Compound  Space group  System  Method  Remark  Calculated band gap [eV]  measured
Pd2Co3  R-3m  -  PBE  -  0.00  -
Sr2HfSnO6  P4/mmm  under an applied pressure of 6 GPa  HSE06@PBE  -  4.94  -
W3MoGeSi7  Imm2  -1.2% biaxial strain in the (001) plane  PBEsol  -  0.00  -
Pb5HgS6  P-6m2  -  PBE  -  0.22  -
CuInSn2P4  I-4  +2.4% axial strain in the [001] direction  SCAN  -  0.37  -
TiO2(B)  C2/m  +1.6% biaxial strain in the (001) plane  GFN1-xTB (tight binding)  -  2.07  TiO2 (TiO2 (B), C2/m): band gap 3.0 eV (n-type)
AlTaO4  I41md  +3% biaxial strain in the (001) plane  HSE06@PBE  -  4.75  -
LiAu2  P-3m1  +2.4% equibiaxial strain in (0001)  PBE  -  0.00  -
PtNi3Ge4  Pmc2_1  uniaxial strain ∥ [100]: +4.5%, transverse dimensions constant  WC  -  0.00  -
manganese(II,III) oxide  Fd-3m  under an applied pressure of 8 GPa  WC  -  0.00  -
Nb3W4  Cm  +1.5% shear deformation between [010] and [001]  optB88-vdW  -  0.00  -
ScSbSeTe2  R3m  -3% equibiaxial strain in (0001)  vdW-DF-cx  -  0.00  -
AgCuPdIn  F-43m  -  PBEsol  -  0.00  -
SnSiO4  F-43m  -  PBE0@PBE  -  5.46  -
orthorhombic zinc silicon nitride  Pna2_1  -  LDA  -  3.43  -
ZnSc2S4  -  2D sheet, in the unit cell of ZnIn2S4  HSE03  -  0.00  -
Al2AsSb  R3m  -  PBE  -  0.41  -
CuGaHfTiO6  R3  -  PBE0  -  3.08  -
ZrMo2SnS8  P2  -  GFN1-xTB (tight binding)  doubtful: it relaxed to a cell whose proportions differ from the given one's by over 8%  0.00  -
cubic perovskite strontium stannate  -  +1% axial strain in the [001] direction  GW (G₀W₀@PBE)  -  2.31  unstrained SrSnO3 (Pnma): band gap 4.0 eV (approximate value)
SrPbTi2O6  I4mm  +1.5% axial strain in the [100] direction  GLLB-SC  -  3.57  Pb0.5Sr0.5TiO3 (alloy): optical gap 3.55 eV (film)
Y2PN  P4/mmm  -  WC  -  0.00  -
B1 potassium chloride  -  -  LDA  -  5.12  band gap 8.4 eV (rocksalt)
Pt4S2SeTe5  P3m1  -  HSEsol  -  0.00  -
alpha-Si3N4  P31c  at 3 GPa  HSEsol  -  5.98  Si3N4 (P31c) at ambient pressure: optical gap 5.6 eV (powder, diffuse reflectance edge)
h-boron nitride  -  -  HSE06  -  4.85  band gap 6.0 eV (hexagonal)
silica  Ama2  +2% equibiaxial strain in (100)  PBEsol  -  5.59  unstrained SiO2 (phase not stated): band gap 9.0 eV (300 K)
4H-silicon  -  +1% equibiaxial strain in (11-20)  rSCAN  -  0.61  unstrained Si (diamond cubic, Fd-3m): band gap 1.1 eV
LaNi2Zn  P63/mmc  -1.2% biaxial strain in the (0001) plane  PBEsol  -  0.00  -
potassium tetrafluoroindate  I-4m2  -  HSE03  -  5.91  -
CaNi2O4  I4_1/a  -  r2SCAN  -  0.87  -
Ni4Al3In  Im-3m  -  LDA  -  0.00  -